DFT results

| Formula | Space group | Case | Method | Remark | Result | experiment |
|---|---|---|---|---|---|---|
| In6CdZn2Y3 | C2/m, monoclinic | under uniaxial strain of -1% in the [010] direction | DFT-PBEsol | - | atomic volume 22.1 Å³ per atom | - |
| MgAl2Se4 | I-42m | - | DFT-PBEsol | - | enthalpy of formation -0.93 eV per atom | - |
| ZnZrSc2 | P4mm, tetragonal | - | MACE-MPA-0 (machine-learned potential) | - | atomic volume 21.6 Å³ per atom | - |
| SnGa4Sb2S | I-42m, tetragonal | - | PET-OMAD-S (machine-learned potential) | - | arithmetic mean of the Voigt and Reuss shear moduli 26.06 GPa; polycrystalline Young's modulus (Hill) 66.18 GPa; C11 72.28 GPa; C12 37.68 GPa; C13 35.73 GPa; C33 68.88 GPa | - |
| InLa2S4Cl | C2/m, monoclinic | - | DFT-PBEsol | - | polycrystalline transverse sound velocity 2.553 km s⁻¹; Debye temperature derived from elastic moduli 299.6 K | - |
| NbZrSi2O7 | C2, monoclinic | - | DFT (r2SCAN) | doubtful: the cells may be in different spin or electronic states, so their differences needn't come from the stated change | length of lattice vector a 6.661 Å; lattice constant b 7.968 Å; c lattice constant 5.010 Å; lattice angle β of the conventional cell 98.85 deg; average Nb-site bond length (6 nearest neighbors) 2.161 Å | - |
| monoclinic TaBiBa2O6 | - | - | hybrid DFT (HSE06) | - | calculated min. direct gap 3.599 eV | TaBiBa2O6 (R-3): band gap 3.2 eV (film, 40 nm, optical absorption) |
| SnZrS2Se2 | Pm, monoclinic | - | r2SCAN+rVV10 | - | enthalpy of formation -1.06 eV per atom | - |